Computed values

Ca3Zn6As3BiP2 (space group P31m) / HSEsol / computed direct gap Eg,dir 1.048 eV
rhombohedral Sb, -1.5% biaxial (0001) strain at constant perpendicular cell length / PBE (remark: without LO-TO splitting) / highest-frequency Γ mode without LO–TO splitting 151 cm-1 [measured: unstrained Sb (R-3m): highest zone-centre phonon 155.8 cm⁻¹ (single crystal, 7 K, femtosecond pump-probe reflectivity)]
AgLiTa2O6 (space group Cmmm) / PBE / ΔHf -2.31 eV per atom
SrCd2As2 (space group P-3m1), under biaxial strain of -2.4% in the (0001) plane / HSE06@PBE / computed direct gap Eg,dir 0.953 eV
Hg2SSe (space group P3m1), -1.2% biaxial strain in the (0001) plane / PET-MAD-S 1.6 (machine-learned potential) / strain energy per atom 1.965 meV/atom / direction-averaged in-plane stress σip (positive for tension) -0.944 GPa
Pb3LaTa3O12 (space group R3m), +2% uniaxial strain along [0001], other dimensions held / PBE / computed band-gap energy 3.13 eV
Co4HfZrSi4 (space group Cmmm) / PBE (remark: doubtful: it includes the strain energy of another functional's geometry) / ΔHf -0.74 eV per atom
CoNi2Si6 (space group P-3m1), +1.5% biaxial strain in the (0001) plane, other dimensions held / PBE / computed band-gap energy 0.00 eV